Calculated properties

crystal & symmetry & system & experiment & theory & remark & result \\
\hline
SC16 gallium arsenide & Pa-3, no. 205 & - & GaAs (F-43m): highest zone-centre phonon 269 cm⁻¹ (far-infrared ellipsometry) & PBEsol & without LO-TO splitting & highest phonon wavenumber at q = 0 (without LO–TO splitting) 249 cm-1 \\
Cd2SSe & P-4m2 & +4.5% biaxial strain in the (001) plane, other dimensions held & - & PBE0@PBE & - & calculated direct gap E$_g$,dir 2.079 eV \\
hexagonal AlW$_6$SiC$_4$ & P-6m2, no. 187 & - & - & PET-OMat-S (machine-learned potential) & - & heat of formation 0.10 eV per atom \\
trigonal calcium bromide (CaBr$_2$) & P-3m1, no. 164 & - & - & SevenNet-0+D3(BJ) (machine-learned potential) & - & total-energy difference E − E_Pnnm -4.95 meV/atom \\